First-principles data

BeSe2 (space group P6_3/mmc), at p = 2 GPa; r2SCAN; density of states N(E) averaged over approximately E_F ± 0.2 eV 0.132 states/eV per atom; enthalpy relative to the Pnnm phase 89.06 meV/atom
VSe2 (space group R3m), lattice parameters set to TaSe2 values; r2SCAN+D3(BJ); net magnetic moment μ 0.35 μ_B/atom
MoCo3SiGe3 (space group P1), at 5 GPa; PBEsol; volume per atom 12.4 A^3/atom
Y6NiGe2 (space group P-62m), biaxially strained by +2% in the (10-10) plane; LDA; calculated bandgap energy 0.00 eV
rokühnite (H4FeO2Cl2); r2SCAN; net magnetic moment μ 0.44 μ_B/atom [experiment: saturation moment per atom 0.4722 μB (in a saturating field, 4 K, static-field magnetization)]
CoAu5 (space group C2/m); EAM (force field); bulk modulus 174 GPa
monoclinic wolframite-type CuWO4; r2SCAN (remark: not the ground state); net magnetic moment μ 0.17 μ_B/atom
YLu2Ag3 (space group P4/mmm); mBEEF; density of states N(E) averaged over approximately E_F ± 0.2 eV 0.533 states/eV per atom